- RhNb (P6<sub>3</sub>/mmc): r2SCAN+SOC cell volume per atom 17.8 Å³/atom; vs experimental value: RhNb (P4/mmm): volume = 15.38 Å³/atom (diffraction)
- ordered ZnS<sub>0.5</sub>Te<sub>0.5</sub> (P-4m2): Stillinger-Weber (force field) cell volume per atom 24.2 Å³/atom
- Ta<sub>2</sub>ZrC<sub>3</sub> (P-3m1): PET-OMat-S (machine-learned potential) cell volume per atom 11.8 Å³/atom
- ZrCo<sub>2</sub>Si<sub>2</sub> (I4/mmm): rev-vdW-DF2 cell volume per atom 13.4 Å³/atom
- antifluorite Rb2Se (Fm-3m): PET-OMat-S (machine-learned potential) cell volume per atom 44.7 Å³/atom; vs experimental value: volume = 42.97 Å³/atom (diffraction)
- rhombohedral antimony (R-3m), +2% biaxial strain in the (0001) plane: vdW-DF-cx cell volume per atom 31.7 Å³/atom; vs experimental value: unstrained Sb (R-3m): volume = 30.21 Å³/atom (299 K, diffraction)
- ordered Mg<sub>0.5</sub>Zn<sub>0.5</sub>O (P6<sub>3</sub>mc): PET-OMAD-S+D3(BJ) (machine-learned potential) cell volume per atom 11.6 Å³/atom
- Nb<sub>2</sub>C (diniobium carbide) (P-3m1), at 12 GPa: DFT-LDA cell volume per atom 13.0 Å³/atom